Simulation summary

[LDA (VWN)] titanium gallium antimonide (Ti6GaSb) in P-6m2, #187, at 10 GPa: electronic DOS in a window of about ±0.2 eV centered on the Fermi energy = 0.973 states/eV per atom
[Stillinger-Weber (force field)] CdHgTe2 in P-4m2, -1% biaxial strain in the (100) plane: elastic strain energy = 1.502 meV/atom, average in-plane stress (tensile positive) = -0.715 GPa
[B3LYP] VY2PO8 in I-4m2, #119, -3% biaxial strain in the (001) plane: computed band gap = 4.87 eV
[PBEsol] strontium zirconium zinc antimonide (SrZrZn4Sb4) in P2/m, #10: maximum first-shell Sb–neighbour separation r_max = 3.161 Å
[GFN1-xTB (tight binding)] ordered Zr0.5Ti0.5Se2, free-standing 2D crystal, +2% biaxial strain in its plane: elastic strain energy = 4.025 meV/atom, mean in-plane stress (σxx + σyy)/2 (negative in compression) = 0.846 N/m
[optB88-vdW] L12 Ag3Mg, +1.5% biaxial strain in the (001) plane (remark: doubtful): elastic strain energy = 2.330 meV/atom
[r²SCAN+D3(BJ)] β-tetraphosphorus pentasulfide (remark: doubtful): electron effective mass m* = 0.88 m_e
[vdW-DF-C09] tantalum molybdenum nitride (Ta5MoN6) in P-6m2, #187, +2.4% biaxial strain in the (0001) plane, other dimensions held: electronic DOS in a window of about ±0.4 eV centered on the Fermi energy = 0.171 states/eV per atom, elastic strain energy = 31.17 meV/atom, average in-plane stress (tensile positive) = 18.68 GPa
[PW91] GeTe, sheet: ionisation energy = 4.37 eV
[revPBE] Ag2CuSn in Pmm2: electronic DOS in a window of about ±0.2 eV centered on the Fermi energy = 0.276 states/eV per atom
[rev-vdW-DF2] SnMgSe2 in P-6m2 (remark: doubtful): electronic DOS in a window of about ±0.2 eV centered on the Fermi energy = 0.104 states/eV per atom
[GW (G₀W₀@PBE)] NaCl-type calcium monotelluride: computed minimum vertical band gap = 4.130 eV
[PET-OMAD-S+D3(BJ) (machine-learned potential)] ordered W0.5Mo0.5Se2 in Pmmn, #59: lowest optical phonon frequency at Γ (imaginary shown as negative) = 31.26 cm⁻¹
[MACE-MPA-0 (machine-learned potential)] MnFePdNi5 in P4/mmm, -1.6% biaxial strain in the (100) plane: volume = 11.8 Å^3/atom
[RPBE] cadmium(II) sulfide in P63mc, #186, at 1.5 GPa: volume = 26.4 Å^3/atom [expt.: CdS (F-43m) at ambient pressure: volume 24.81 Å³/atom (diffraction)]
[PBE] InNO4 in P3221, -3% uniaxial strain along [11-20], other dimensions held: elastic strain energy = 5.362 meV/atom, uniaxial tensile stress (negative in compression) = -5.071 GPa
[rSCAN] rhenium iron nitride (ReFe3N) in Pm-3m, #221: electronic DOS in a window of about ±0.2 eV centered on the Fermi energy = 0.790 states/eV per atom, electron spin polarization in an energy window around EF = -35.74 %, largest single-site spin moment (m_max) = 2.164 μB
[rev-vdW-DF2] InB7N8 in Cmm2, #35, at 8 GPa: volume = 8.6 Å^3/atom
[SCAN] thallium gallium ditelluride in R-3m, #166 (remark: doubtful): mean Fermi velocity ⟨vF⟩ = 6.745 10⁵ m/s
[HSE06@PBE] ordered GaP0.5As0.5 in Cm, #8, -0.8% uniaxial strain along [001]: computed band gap = 1.68 eV [expt.: unstrained GaP0.5As0.5 (alloy, F-43m): band gap 2.0 eV (300 K)]
[rev-vdW-DF2] ordered W0.25Mo0.75Se2 in P-6m2, #187, -1% uniaxial strain along [1-100]: computed minimum vertical band gap = 1.316 eV
[SevenNet-0 (machine-learned potential)] NaLaHf2O6 in P4/mmm: modulus of rigidity (Hill average) = 79.40 GPa, Hill-averaged Young's modulus = 206.2 GPa, single-crystal elastic constant C11 = 310.1 GPa, single-crystal elastic constant C12 = 75.20 GPa, single-crystal elastic constant C13 = 109.0 GPa, single-crystal elastic constant C33 = 335.7 GPa
[PBE] manganese zinc telluride (Mn2ZnTe3) in P-3m1, #164, -1% uniaxial strain along [0001]: computed band gap = 0.00 eV
[PBE] HfW3Mo2N6 in C2/m, -1.2% biaxial strain in the (001) plane: volume = 10.3 Å^3/atom